| crystal | space group | case | functional | remark | average volume per atom [Å^3/atom] | measured |
|---|---|---|---|---|---|---|
| PbSn₄Se₅ | I4/mmm | ε_biax = +1.2% in the (001) plane | DFT (PBEsol) | - | 27.3 | - |
| zinc telluride (ZnTe) | P6₃mc | - | MACE-MPA-0 (machine-learned potential) | - | 29.9 | ZnTe (F-43m): volume 28.22 Å³/atom (diffraction) |
| ordered Sn₀.₇₅Ge₀.₂₅O₂ | P2 | - | rigid-ion Morse (force field) | - | 11.2 | - |
| KYAg₁₀ | P6/mmm | - | DFT (PBEsol) | - | 20.2 | - |
| hafnium monosilicide (HfSi) | Cmcm | - | DFT (PBE) | - | 20.1 | HfSi (Pnma): volume 16.97 Å³/atom (diffraction) |
| ordered PdSn₀.₇₅Si₀.₂₅ | R3 | - | DFT (PBE) | - | 18.4 | - |
| Sn3CdO4 | Cm | - | rev-vdW-DF2 | - | 16.5 | - |
| SnZn₄O₅ | Imm2 | - | DFT (PBE) | - | 13.5 | - |
| rock-salt cesium chloride | Fm3̄m | - | PBE+D3 | doubtful | 39.9 | volume 43.24 Å³/atom (diffraction) |
| Si2GeO6 | C2 | +1.5% biaxial strain in the (001) plane | rigid-ion Morse (force field) | - | 14.1 | - |
| cubic perovskite SrNbO₃ | - | ε_biax = -0.75% in the (001) plane | DFT (PBEsol) | - | 12.9 | unstrained SrNbO3 (Pnma): volume 13.07 Å³/atom (diffraction) |
| HfVO₄ | I4̄m2 | - | DFT (PBE) | - | 12.6 | - |